First-principles data

AuIn2Pd (P-3m1) by GGA-PBEsol → volume 20.8 A^3/atom
Au2Nb2Ti (I4/mmm) by HSE → E_form -0.11 eV/atom
Al5CoLa (P4/mmm), P = 6 GPa by r²SCAN → volume 17.4 A^3/atom
As2In5N2Sb (R3m) by GGA-PBEsol (remark: without LO-TO splitting) → highest-frequency Γ mode without LO–TO splitting 506 cm⁻¹
F8MgY2 (C2/m), uniaxially strained by -1.5% along [010] by GGA-PBEsol → calculated direct gap Eg,dir 7.340 eV
SV (Pnma) by HSE → volume 13.3 A^3/atom; vs measured: volume = 14.11 Å³/atom (diffraction)
AuLaSb2Zn (P3m1) by PET-MAD-S 1.6 (machine-learned potential) → E_form -0.68 eV/atom
HfIn3N4 (Pm-3m), +0.8% biaxial strain in the (110) plane by rVV10 → volume 13.5 A^3/atom